- Cd2ZnS2Se in No. 156: SevenNet-0 (machine-learned potential) average volume per atom 25.3 Å³ per atom
- hexagonal CsMgCl3 in P63/mmc, -3% biaxial strain in the (0001) plane: DFT (LDA) average volume per atom 23.7 Å³ per atom
- Ga5InN6 in No. 156, biaxially strained by -0.5% in the (0001) plane: DFT-r2SCAN directionally averaged hole effective mass (harmonic mean) 0.604 m_e, strain-induced change in total energy 0.770 meV per atom, mean in-plane stress (negative in compression) -2.046 GPa
- Ti2HfCN2 in No. 139: DFT-PBE electronic density of states at the Fermi level N(E_F) 0.390 states/eV per atom
- YNbSe4 in No. 115: MACE-MPA-0 (machine-learned potential) (remark: doubtful; without LO-TO splitting) highest phonon wavenumber at q = 0 (without LO–TO splitting) 178 cm-1
- Pb5Sn5S6Te4 in Cm, -2.4% biaxial strain in the (100) plane: DFT-PBEsol longest Te–neighbour distance in the first coordination sphere 3.368 angstrom, strain along the (100) plane normal 0.974 %
- Cd4SnS3Te2 in No. 107, at p = 1 GPa: DFT-r2SCAN electronic density of states near the Fermi level (within about 0.2 eV) 0.141 states/eV per atom
- PbSi11 in No. 156: SevenNet-l3i5 (machine-learned potential) formation energy from the elements 0.14 eV atom⁻¹
- KNiSiO4 in P63: PBE+U lattice parameter a 5.240 angstrom, c-axis lattice parameter 9.047 angstrom
- Sn3SiO8 in P2: DFT-PBEsol shortest O–neighbor distance in the first coordination shell 1.788 angstrom, longest O–neighbour distance in the first coordination sphere 2.087 angstrom
- ReAuZn2 in No. 123: PET-OMat-S (machine-learned potential) (remark: without LO-TO splitting) highest phonon wavenumber at q = 0 (without LO–TO splitting) 201 cm-1
- B20 cobalt monosilicide, biaxially strained by +1.6% in the (111) plane: DFT-PBEsol (remark: without LO-TO splitting) highest phonon wavenumber at q = 0 (without LO–TO splitting) 436 cm-1 [expt.: unstrained CoSi (P213): highest zone-centre phonon = 420 cm⁻¹ (single crystal, infrared reflectivity)]